Computed values

C₇H₃AgN₂O₂S (P2₁/c); r²SCAN+rVV10; formation energy: -0.1 eV/atom
TlInCl₂ (Amm2); r²SCAN+rVV10; formation energy: -1.1 eV/atom
SrAuSb (P6̄m2); r²SCAN+rVV10; formation energy: -1.0 eV/atom
Ac₄GaCl₅ (Immm); r²SCAN+rVV10; formation energy: -2.0 eV/atom
PrPt (Pnma); r²SCAN; formation energy: -1.2 eV/atom; vs experiment: PrPt (Cmcm): formation enthalpy = -206.9 kJ/mol (298 K, high temperature calorimetry)
ScAg₂Zn (I4̄m2); r²SCAN; formation energy: -0.2 eV/atom
Co₂NiP (I4̄); r²SCAN; formation energy: -0.3 eV/atom
Rb₄InI₅ (I4); r²SCAN+rVV10; formation energy: -1.5 eV/atom
Sr₂ScGaO₅ (Cmc2₁); r²SCAN; formation energy: -3.0 eV/atom
K₂SrGaBr₅ (Cmc2₁); r²SCAN+rVV10; formation energy: -1.7 eV/atom
SrMgCu₂ (R3̄m); r²SCAN; formation energy: -0.1 eV/atom
TcAl4 (Cm); r²SCAN; formation energy: -0.4 eV/atom
Y3Ni3Ga8 (C2/m); r²SCAN; formation energy: -0.6 eV/atom
Sr₂PdGaN (P2₁/m); r²SCAN; formation energy: -0.7 eV/atom
Ti₅Ga₃ (I4/mcm); r²SCAN; formation energy: -0.5 eV/atom
Ni12InSb3 (P4/mmm); r²SCAN; formation energy: -0.1 eV/atom
CsRb₂CeCl₆ (P2₁/c); r²SCAN+U; formation energy: -2.4 eV/atom
Sr₄GeSe₅ (I4); r²SCAN+rVV10; formation energy: -1.9 eV/atom
NbFeRh₂ (P4/mmm); r²SCAN; formation energy: -0.4 eV/atom
wittichenite-type Cu₃SbS₃; r²SCAN; formation energy: -0.3 eV/atom; vs experiment: Cu3SbS3 (P21/c): formation enthalpy = -219 kJ/mol (powder, 298 K, EMF with a Cu+ solid electrolyte)
Ac₂ScGaO₆ (Fm3̄m); r²SCAN; formation energy: -3.4 eV/atom
BiGeF5 (P1); r²SCAN; formation energy: -2.4 eV/atom
NpSnF₆ (Fm3̄m); r²SCAN+U; formation energy: -3.3 eV/atom
Zr2As2TeS (Imm2); r²SCAN; formation energy: -1.1 eV/atom
Zr₆Co₂Zn (Immm); r²SCAN; formation energy: -0.1 eV/atom
CaMn₂O₆ (C2/m); r²SCAN+U; formation energy: -1.9 eV/atom
Li₂AgAsSe₄ (I4̄); r²SCAN+rVV10; formation energy: -0.6 eV/atom
ScZnIn2 (Cmcm); r²SCAN; formation energy: -0.3 eV/atom
As₂Se₂S (P1̄); r²SCAN+rVV10; formation energy: -0.1 eV/atom
Rb₄CoSi₂O₇ (P1̄); r²SCAN+U; formation energy: -2.4 eV/atom
K2PuBr6 (C2/m); r²SCAN+U; formation energy: -1.8 eV/atom
Cs₃Y₂PaSe₆ (C2/m); r²SCAN+rVV10; formation energy: -1.9 eV/atom